{"formula": "rhombohedral Na2Ba3HgPo2Te2", "sg": "R-3m", "xc": "r2SCAN+rVV10", "energy of formation [eV/atom]": -1.47}
{"formula": "orthorhombic W7Re2B4C7", "sg": "Pmm2", "xc": "r²SCAN", "bulk modulus [GPa]": 390}
{"formula": "monoclinic Na3SbO", "sg": "Cm", "case": "H_{i} center", "xc": "r2SCAN+rVV10, against HSE06's band edges", "defect's donor level, below the conduction-band bottom [eV]": 0.86, "defect's acceptor level, above the valence-band top [eV]": 0.45, "defect's deepest level, from the nearer band edge [eV]": 0.45, "formation energy of interstitial H⁺ at the valence-band top [eV]": 0.69}
{"formula": "tetragonal MgPt2Sn3", "sg": "I-42d", "case": "(112) face", "xc": "PBEsol", "surface energy [J/m2]": 0.82}
{"formula": "orthorhombic TaRh6Zn5", "sg": "Cmmm", "xc": "r²SCAN", "energy of formation [eV/atom]": -0.58}
{"formula": "monoclinic Ca5N3", "sg": "C2/m", "xc": "r2SCAN+rVV10", "bulk modulus [GPa]": 50}
{"formula": "triclinic MgFe5O9", "sg": "P-1", "xc": "r2SCAN+U", "density [g/cm³]": 4.89, "energy above competing phases [meV/atom]": 55}
{"formula": "orthorhombic RhPtSb2", "sg": "Pnnm", "xc": "r²SCAN", "theoretical band gap [eV]": 0.00}
{"formula": "cubic Ho3Sb5O12", "sg": "I-43m", "xc": "HSE06", "remark": "4f levels left out", "theoretical band gap [eV]": 4.23}
{"formula": "MgCu2-type CeOs2", "case": "(311) face", "xc": "r²SCAN", "surface energy [J/m2]": 2.07}
{"formula": "orthorhombic TlAsO2", "sg": "Pbcm", "xc": "r2SCAN+rVV10", "density [g/cm³]": 7.20, "energy above competing phases [meV/atom]": 21, "cohesive energy [eV/atom]": 3.93}
{"formula": "V2O5", "sg": "P4/n", "xc": "HSEsol", "theoretical least direct gap [eV]": 2.48, "density [g/cm³]": 3.37, "energy above competing phases [meV/atom]": -29, "expt.": "V2O5 (Pmmn): smallest direct gap = 2.3 eV (powder, diffuse reflectance), density = 3.357 g/cm³"}
{"formula": "orthorhombic Pd2Cu3Hg2", "sg": "Cmmm", "case": "(010) face", "xc": "RPBE", "remark": "on (010), next to Hg", "barrier to splitting gaseous O2 in RPBE [eV]": 1.16, "transition-state energy for splitting O2 in RPBE [eV]": 1.16, "energy of O2's fragments side by side in RPBE [eV]": 0.46}
{"formula": "tetragonal SrRuGe3", "sg": "I4mm", "xc": "r²SCAN", "shear modulus [GPa]": 24, "Young's modulus [GPa]": 67}
{"formula": "V7S13", "sg": "P-1", "xc": "r2SCAN+rVV10", "largest atomic moment [μB]": 1.79, "magnetisation [T]": 0.39, "lead of parallel spins over the best other order [meV per magnetic atom]": 5}
{"formula": "rhombohedral Zn7BeTeSe7", "sg": "R3m", "xc": "r²SCAN", "energy of formation [eV/atom]": -0.79}